DFT results

crystal & space group & system & experiment & theory & remark & result \\
\hline
Al2Ga3P3Se3 & Pm, #6 & - & - & rSCAN & - & energy of mixing from Ga5P3Se3 and Al5P3Se3 in the Pmm2 structure -2.909 meV/atom \\
K2PtCl6-type rubidium hexachlorotitanate & - & - & volume 27.13 Å³/atom (diffraction) & PET-OMat-S (machine-learned potential) & - & volume 29.9 Å³ per atom \\
ordered In0.75Ga0.25Te0.25Se0.25S0.5 & Pm, #6 & - & - & PET-MAD-S 1.6 (machine-learned potential) & - & volume 26.8 Å³ per atom \\
ZrSn2SiO8 & Cmm2 & - & - & r2SCAN & - & formation energy -2.51 eV per atom \\
ZrSnPtS6 & P3m1, #156 & [1-100], [0001] shear strain component = +0.75% & - & HSE06+D3(BJ) & without LO-TO splitting & highest zone-center phonon frequency 384 cm⁻¹ \\
ZrAuZn4 & P6/mmm, #191 & - & - & r2SCAN & - & volume 16.0 Å³ per atom \\
Hf2AlSi2 & Immm & -0.8% biaxial strain in the (010) plane & - & vdW-DF3-opt2 & - & density of states within about 0.2 eV of the Fermi level 0.400 states/eV per atom \\
Ca3S2Se & P-3m1, #164 & -2.4% isotropic strain within the (10-10) plane & - & HSE06 & - & calculated smallest direct gap 3.782 eV \\
GaBiIn2S6 & Cm, #8 & - & - & r2SCAN+rVV10 & doubtful: it includes the strain energy of another functional's geometry & formation energy -0.65 eV per atom \\
B6NP5 & Pmm2, #25 & - & - & v2-sregTM & - & hole mass (harmonic mean over directions) 0.289 m_e \\
NaIrSSe & R3m, #160 & - & - & PET-OMAD-S (machine-learned potential) & - & formation energy -0.66 eV per atom \\
Rb3Cr3Se5S & Cm, #8 & - & - & PBEsol & doubtful & mean electron effective mass 0.42 electron masses \\
BaCaScTaO6 & F-43m, #216 & - & - & LDA & - & highest zone-centre vibration of the computed cell 880.1 cm⁻¹ \\
InAl2B2N5 & Imm2 & +3% uniaxial strain along [001] & - & PBEsol & - & calculated band gap 1.87 eV \\
L21 NbRu2Al & - & +1.5% isotropic strain within the (001) plane & - & PBEsol & - & lowest optical phonon at the zone centre (negative if imaginary) 190.8 cm⁻¹ \\
BaScGeF & P4/nmm & +2% biaxial strain in the (110) plane & - & r2SCAN+D3(BJ) & - & energy relative to the unstrained cell 5.185 meV/atom; mean in-plane stress, positive in tension 1.622 GPa \\
ordered YHf0.5Ti0.5NO2 & C2, #5 & - & - & r2SCAN+D3(BJ) & - & formation energy -3.07 eV per atom \\
Sn & I4/mmm & - & Sn (I41/amd): volume 27.05 Å³/atom (diffraction) & MS1 & - & volume 37.3 Å³ per atom \\
TiZr5C3 & R3, #146 & lattice fixed to that of TiTa5C3 & - & r2SCAN & - & resistivity at 300 K 60.4 μΩ cm \\
In2GaPSb2 & P-4m2, #115 & - & - & HSE06 & - & calculated smallest direct gap 0.365 eV \\
LuInSe2 & R-3m, #166 & - & - & PBEsol & - & lowest optical phonon at the zone centre (negative if imaginary) 48.26 cm⁻¹ \\
Hf3Ti3MoW2Cu3 & Imm2 & - & - & PET-MAD-S 1.6 (machine-learned potential) & - & shear modulus (Hill average) 54.31 GPa; Young's modulus (Hill average) 144.9 GPa; highest zone-centre vibration of the computed cell 258.1 cm⁻¹; energy of mixing from HfTiMoCu and HfTiWCu in the F-43m structure -4.201 meV/atom; Poisson's ratio (Hill average) 0.334; longitudinal speed of sound in a polycrystal 4.365 km/s \\
G-phase MnAl12 & - & - & - & r2SCAN & without LO-TO splitting & highest zone-center phonon frequency 387 cm⁻¹ \\
BaSrGe & F-43m, #216 & - & - & LDA & - & longitudinal speed of sound in a polycrystal 3.132 km/s; transverse speed of sound in a polycrystal 1.671 km/s; elastic Debye temperature 166.2 K \\